Q: What does HSE06 hybrid DFT give for As on the S site in Be2SSe (space group I-42d) (1 in 8) (remark: doubtful: differences from other cells or methods may come from unequal k-meshes, smearings or other settings)?
A: The calculated maximum bandgap in the neighbourhood of the Fermi energy is 2.159 eV, the total magnetic moment per cell is 1 μ_B and the max. atomic spin moment m_s is 0.299 μ_B.

Task: estimate the HSE12+SOC result for Hg5O4Br2 (space group Ibam).
Answer: calculated maximum bandgap in the neighbourhood of the Fermi energy 1.599 eV and calculated ε(lowest unoccupied) − ε(highest occupied) 1.599 eV

When SnTiO3 (R-3) is measured, the band gap is 1.82 eV (powder, diffuse reflectance).
Task: estimate the DD-PBE0 result for SnTiO3 (space group P-1).
Answer: calculated maximum bandgap in the neighbourhood of the Fermi energy 2.113 eV and calculated ε(lowest unoccupied) − ε(highest occupied) 2.113 eV

Task: estimate the HSE06 hybrid DFT result for P on the Se site (site 4 of 4) in 4M-YSeF (1 in 16) (remark: doubtful: the run may have ended in a false, metastable or unconverged electronic or spin state).
Answer: calculated maximum bandgap in the neighbourhood of the Fermi energy 2.331 eV and calculated ε(lowest unoccupied) − ε(highest occupied) 0.000 eV

Task: estimate the HSEsol result for Sb substituting for Te in MgZn3Se3Te (space group P3m1) (1 in 4) (remark: doubtful).
Answer: calculated maximum bandgap in the neighbourhood of the Fermi energy 0.782 eV, total magnetic moment per cell 0.000 μ_B and max. atomic spin moment m_s 0.000 μ_B

Task: estimate the DFT-LDA result for a neutral P-site vacancy (next to 4 Al) in GaAl3P4 (space group Amm2) (32-atom cell).
Answer: calculated maximum bandgap in the neighbourhood of the Fermi energy 1.024 eV and calculated ε(lowest unoccupied) − ε(highest occupied) 0.000 eV

Experiment gives undoped Cu2ZnSnSe4 (tetragonal (kesterite or stannite), I-4) a band gap of 0.93 eV (300 K, spectroscopic ellipsometry).
Task: estimate the HSE06 hybrid DFT result for Y on the Sn site in stannite Cu2ZnSnSe4 (1 in 4) (remark: doubtful).
Answer: calculated maximum bandgap in the neighbourhood of the Fermi energy 0.724 eV

Task: estimate the r2SCAN+D4 result for Cd3Zn3STe5 (space group P1).
Answer: calculated maximum bandgap in the neighbourhood of the Fermi energy 1.120 eV and calculated ε(lowest unoccupied) − ε(highest occupied) 1.120 eV

In the lab, undoped SiC (15R, R3m) shows a band gap of 3.0 eV (indirect).
Task: estimate the HSE06 hybrid DFT result for S on the C site (site 2 of 5) in 15R-SiC (1 in 35).
Answer: calculated maximum bandgap in the neighbourhood of the Fermi energy 2.815 eV and calculated ε(lowest unoccupied) − ε(highest occupied) 0.000 eV

Q: What does PBEsol+D3(BJ) give for O on the N site (site 1 of 2) in Ba2CN2BrI (space group Cm) (1 in 8) (remark: doubtful: the moment doesn't fit the electron count, so bands are partly filled on this k-mesh)?
A: The calculated maximum bandgap in the neighbourhood of the Fermi energy is 3.382 eV and the calculated ε(lowest unoccupied) − ε(highest occupied) is 0.000 eV.

Experiment gives undoped BN (hexagonal, P63/mmc) a band gap of 6.4 eV (approximate).
Q: What does GW (G₀W₀@r2SCAN) give for As substituting for B in w-BN (space group P63mc) (1 in 36)?
A: The calculated maximum bandgap in the neighbourhood of the Fermi energy is 3.459 eV and the calculated ε(lowest unoccupied) − ε(highest occupied) is 2.358 eV.

When InGaZnO4 (R-3m) is measured, the band gap is 3.5 eV (single crystal).
Q: What does AM05+U give for InGaZnO4 (space group R3m)?
A: The calculated maximum bandgap in the neighbourhood of the Fermi energy is 1.852 eV and the calculated ε(lowest unoccupied) − ε(highest occupied) is 1.852 eV.